{"formula": "Ba2LaBiO6", "sg": "C2/m", "xc": "MACE-MPA-0 (machine-learned potential)", "formation energy [eV/atom]": -2.54}
{"formula": "CaPb₂S₃", "sg": "P3̄m1, no. 164", "xc": "PET-OMat-S (machine-learned potential)", "elastic constant C44 [GPa]": 42.33, "Poisson's ratio (Hill average)": 0.262, "longitudinal speed of sound in a polycrystal [km/s]": 4.004, "transverse speed of sound in a polycrystal [km/s]": 2.275, "elastic Debye temperature [K]": 254.3}
{"formula": "BiC₂O₃", "sg": "C2/m, no. 12", "xc": "HSE06+D3", "shortest distance from Bi to its first shell of neighbours [Å]": 2.100, "longest distance from Bi to its first shell of neighbours [Å]": 2.405}
{"formula": "zinc cyanamide (ZnCN₂)", "sg": "R3̄m, no. 166", "xc": "PBEsol", "lattice constant a [Å]": 3.221, "lattice constant c [Å]": 14.00, "density [g/cm³]": 4.176, "mean distance to the nearest neighbour [Å]": 1.465, "shortest distance from C to its first shell of neighbours [Å]": 1.233, "longest distance from C to its first shell of neighbours [Å]": 1.233}
{"formula": "AuBa₂", "sg": "I4/mmm, no. 139", "xc": "HISS", "volume [Å³/atom]": 43.0}
{"formula": "YAlSi", "sg": "P-6m2", "xc": "HISS", "density of states within about 0.2 eV of the Fermi level [states/eV per atom]": 0.142}
{"formula": "AlB2P3", "sg": "P3m1", "case": "at 8 GPa", "xc": "HSE06", "volume [Å³/atom]": 13.5}
{"formula": "manganese selenide (MnSe)", "sg": "Cmc2₁, no. 36", "xc": "PBEsol", "net magnetic moment [μB/atom]": 0.00}
{"formula": "CoGaMg", "sg": "I4mm, no. 107", "case": "constrained to the MgRuGa lattice", "xc": "HSE06", "density of states within about 0.2 eV of the Fermi level [states/eV per atom]": 0.188, "spin polarisation near the Fermi level [%]": -40.87, "largest spin moment on one atom [μB]": 1.763}
{"formula": "Pd₂Ta", "sg": "Immm, no. 71", "case": "uniaxially strained by -2.25% along [001]", "xc": "OFR2", "volume [Å³/atom]": 15.2, "experimental value": "unstrained Pd2Ta (Immm): volume = 15.36 Å³/atom (diffraction)"}
{"formula": "Cd₄S₃Se₂Zn", "sg": "Imm2, no. 44", "xc": "PET-OMat-S+D3(BJ) (machine-learned potential)", "formation energy [eV/atom]": -0.65}
{"formula": "MoN₆W₅", "sg": "P6̄m2, no. 187", "xc": "MACE-MPA-0 (machine-learned potential)", "bulk modulus [GPa]": 480}
{"formula": "AgTe₂Y", "sg": "P2/m, no. 10", "xc": "PBEsol", "hole mass (harmonic mean over directions) [m_e]": 0.208, "shear modulus (Hill average) [GPa]": 17.43, "Young's modulus (Hill average) [GPa]": 45.63, "Poisson's ratio (Hill average)": 0.308, "longitudinal speed of sound in a polycrystal [km/s]": 3.162}
{"formula": "B₂Ga₃P₅", "sg": "Imm2, no. 44", "xc": "HISS", "hole mass (harmonic mean over directions) [m_e]": 0.355, "shear modulus (Hill average) [GPa]": 89.68, "Young's modulus (Hill average) [GPa]": 214.9, "highest zone-centre vibration of the computed cell [cm⁻¹]": 738.6, "Poisson's ratio (Hill average)": 0.198, "Vickers hardness (empirical estimate) [GPa]": 13.54}
{"formula": "Co₂GdGe₂", "sg": "I4/mmm, no. 139", "xc": "SOGGA", "remark": "not the ground state", "density of states within about 0.2 eV of the Fermi level [states/eV per atom]": 0.680, "spin polarisation near the Fermi level [%]": 9.01, "largest spin moment on one atom [μB]": 6.802}
{"formula": "CaCo₂GeP", "sg": "I4mm, no. 107", "case": "constrained to the SrCo₂GeP lattice", "xc": "PBEsol", "resistivity times mean free path, ρλ (along c) [10⁻¹⁶ Ω m²]": 15.04}
{"formula": "As₂BiCsZn₄", "sg": "P4/mmm, no. 123", "case": "1.5 GPa", "xc": "PBEsol", "lowest optical phonon at the zone centre (negative if imaginary) [cm⁻¹]": -36.59}
{"formula": "SnSrZn", "sg": "P6₃/mmc, no. 194", "xc": "r2SCAN", "formation energy [eV/atom]": -0.62}
{"formula": "roquesite (copper indium sulfide)", "case": "under biaxial strain of +1% in the (001) plane", "xc": "PBEsol", "remark": "without LO-TO splitting", "highest zone-center phonon frequency [cm-1]": 315, "experimental value": "unstrained CuInS2 (I-42d): highest zone-centre phonon = 328 cm⁻¹ (infrared spectroscopy)"}
{"formula": "C₃Sc₂Ti₄", "sg": "C2/m, no. 12", "case": "constrained to the Zr₄Sc₂C₃ lattice", "xc": "PET-MAD-S 1.6 (machine-learned potential)", "lowest optical phonon at the zone centre (negative if imaginary) [cm⁻¹]": 147.9}
{"formula": "F₅Fr₂Zn", "sg": "P4/mmm, no. 123", "xc": "PBEsol", "remark": "without LO-TO splitting", "highest zone-center phonon frequency [cm-1]": 452}
{"formula": "K₂Mg₃P₄Pb", "sg": "C222, no. 21", "xc": "PBEsol", "remark": "doubtful", "static dielectric constant": 18.9}
{"formula": "Al₃Rh₄Ti", "sg": "P4/mmm, no. 123", "xc": "PET-OMat-S (machine-learned potential)", "shear modulus (Hill average) [GPa]": 72.51, "Young's modulus (Hill average) [GPa]": 192.8, "elastic constant C11 [GPa]": 294.1, "elastic constant C12 [GPa]": 106.5, "elastic constant C13 [GPa]": 170.4, "elastic constant C33 [GPa]": 216.3}
{"formula": "Bi₂FLuO₄", "sg": "C2/m, no. 12", "xc": "r2SCAN", "mean distance from the Lu site to its 6 nearest neighbours [Å]": 2.249}
{"formula": "half-Heusler AsHfRh", "xc": "PBEsol", "remark": "doubtful: two programs disagree under PBEsol", "mean electron effective mass [m_e]": 0.16}
{"formula": "Ca₃OSi", "sg": "Imma, no. 74", "case": "under biaxial strain of -2% in the (001) plane", "xc": "PBEsol", "volume [Å³/atom]": 19.6, "experimental value": "unstrained Ca3OSi (Pnma): volume = 20.98 Å³/atom (diffraction)"}
{"formula": "CuTa₂W", "sg": "Fm3̄m, no. 225", "xc": "PBEsol", "bulk modulus [GPa]": 225}
{"formula": "TiIr2Al", "sg": "I4/mmm", "xc": "PBEsol", "volume [Å³/atom]": 14.1}
{"formula": "Sc3CoPt2", "sg": "P4/mmm", "xc": "LDA+SOC", "calculated band gap [eV]": 0.00}
{"formula": "BaN₄SrTi₂", "sg": "P4mm, no. 99", "xc": "PBEsol", "remark": "without LO-TO splitting", "highest zone-center phonon frequency [cm-1]": 796}
{"formula": "Al₃InP₂Sb₂", "sg": "Cm, no. 8", "case": "under biaxial strain of -2% in the (001) plane", "xc": "r²SCAN+SOC", "volume [Å³/atom]": 25.2}
{"formula": "InBi3Ta4O16", "sg": "P1", "xc": "r2SCAN", "highest zone-centre vibration of the computed cell [cm⁻¹]": 898.0}